{"formula": "half-Heusler TaRuSb", "case": "+1.2% [001] uniaxial strain", "xc": "hybrid DFT (HSE06)", "theoretical bandgap energy [eV]": 1.27}
{"formula": "monoclinic BiSbSTe2", "sg": "Cm, monoclinic", "case": "+1% [010] uniaxial strain", "xc": "rVV10", "total energy per atom referenced to zero strain [meV/atom]": 0.520, "applied uniaxial stress (σ > 0 for tension) [GPa]": 0.522}
{"formula": "Zr8FeNiCo2", "sg": "P422", "xc": "TM", "volume [A^3/atom]": 18.1}
{"formula": "magnesium aluminate spinel", "case": "+2.4% [111] uniaxial strain", "xc": "PBEsol+D3(BJ)", "theoretical bandgap energy [eV]": 5.05}
{"formula": "monoclinic PbHfO3 (lead hafnate)", "sg": "P2_1/m, monoclinic", "xc": "WC", "theoretical bandgap energy [eV]": 2.41, "lab value": "PbHfO3 (perovskite, Pbam): band gap 3.4 eV (optical measurement)"}
{"formula": "Ag2ZnSiS4", "sg": "Pmn21", "case": "+2% biaxial strain in the (001) plane", "xc": "DFT (PBEsol)", "theoretical direct band gap [eV]": 1.262, "lab value": "unstrained Ag2ZnSiS4 (monoclinic, Pc): band gap 3.28 eV (direct)"}
{"formula": "CuBS2", "sg": "I-42d", "case": "+2.25% biaxial strain in the (100) plane", "xc": "r2SCAN+D3(BJ)-ATM", "theoretical bandgap energy [eV]": 2.08, "lab value": "unstrained CuBS2 (I-42d): band gap 3.61 eV (powder, UV-Vis diffuse reflectance)"}
{"formula": "tetragonal PTO", "sg": "P4mm, tetragonal", "case": "-1% [100] uniaxial strain", "xc": "hybrid DFT (HSE06)", "theoretical direct band gap [eV]": 3.901}